Computed values

Compound  Symmetry  Case  Theory  Result  observed
GdAlO3 perovskite  Pnma  -  rev-vdW-DF2  spin magnetic moment of Gd 6.80 μB  ordered moment = 6.1 μB (for Gd, below 0.83 of the Néel temperature, neutron diffraction)
rocksalt YbP  -  -  optB88-vdW  spin magnetic moment of Yb 0.00 μB  ordered moment = 0.79 μB (for Yb)
MgCu2  Fd-3m  -  HSE06+D3  E_form -0.11 eV per atom  formation enthalpy = -35.1 kJ/mol (cubic, 298 K)
DyFeO3  Pnma  -  HSE06+D3  lattice parameter along the a axis 5.552 Å; length of lattice vector b 7.541 Å; c 5.229 Å  a = 5.304, b = 5.598, c = 7.624 Å (orthorhombic perovskite, powder, 300 K, Pbnm setting, x-ray diffraction, on the paper's own axes)
orthorhombic YTiO3  -  -  PBEsol  lattice parameter along the a axis 5.649 Å; length of lattice vector b 7.576 Å; c 5.264 Å  a = 5.672 Å (295 K, X-ray diffraction, on the paper's own axes)
RbSc(SeO3)2  P63mc  -  r2SCAN  E_form -1.89 eV per atom  -
CaC2  I4/mmm  -  r2SCAN0  lattice parameter along the a axis 3.869 Å; c 6.388 Å  a = 3.87, c = 6.37 Å (C11 tetragonal)
pyrite-type MnTe2  -  -  BLYP  spin magnetic moment of Mn 4.16 μB  ordered moment = 5 μB (pyrite, for Mn)
monoclinic ZnAs2  -  -  r2SCAN+rVV10  calculated min. direct gap 0.50 eV  band gap = 0.92 eV
thio-LISICON Li4GeS4  -  -  vdW-DF2  E_form -1.23 eV per atom  -
CsYTe3O8  R-3  -  revPBE  volume 19.0 Å³/atom  volume = 17.48 Å³/atom (298 K, diffraction)
Ni3Si  Pm-3m  -  BLYP  volume 11.3 Å³/atom  -
Li2WO3(TeO3)  P21/c  on the r2SCAN structure  r2SCANh  calculated min. direct gap 4.79 eV  -
Ni3S4  Fd-3m  -  RPBE  lattice parameter along the a axis 9.555 Å  a = 9.48 Å
L12 Pd3Pb  -  -  optB88-vdW  E_form -0.28 eV per atom  formation enthalpy = -118.4 kJ/mol (high-temperature direct synthesis calorimetry)
CdCl2-type CoCl2  -  -  rev-vdW-DF2  lattice parameter along the a axis 3.490 Å; c 17.138 Å  a = 3.544 Å (CdCl2 type)
rocksalt NaBr  -  -  B3LYP  bulk modulus B 19 GPa  bulk modulus = 19.9 GPa (298 K)
tetragonal CsO2  I4/mmm  -  revPBE+D3  E_form -0.89 eV per atom  formation enthalpy = -286 kJ/mol (298 K, Kubaschewski thermochemical tables)
Co3Sn2S2  R-3m  -  HSE06  volume 16.4 Å³/atom  volume = 15.54 Å³/atom (diffraction)
Sc5Ga3  P63/mcm  -  r2SCANh  volume 21.1 Å³/atom  -
Mn5Si3-type Zr5Si3  P63/mcm  -  revPBE+D3  longitudinal sound velocity 6.62 km s⁻¹; shear wave velocity 3.94 km s⁻¹; T_D 492 K  Debye temperature = 434 K (calorimetric, low-temperature specific heat)
NaInTe2  I4/mcm  -  RPBE  E_form -0.58 eV per atom  -
SmPd2Al3  P6/mmm  -  r2SCAN+D3  lattice parameter along the a axis 5.376 Å; c 4.196 Å  a = 5.397, c = 4.199 Å (single crystal, 20 K, single-crystal neutron diffraction)
Zr2Ag  I4/mmm  -  BLYP  lattice parameter along the a axis 3.303 Å; c 12.328 Å  a = 3.253 Å (C11b)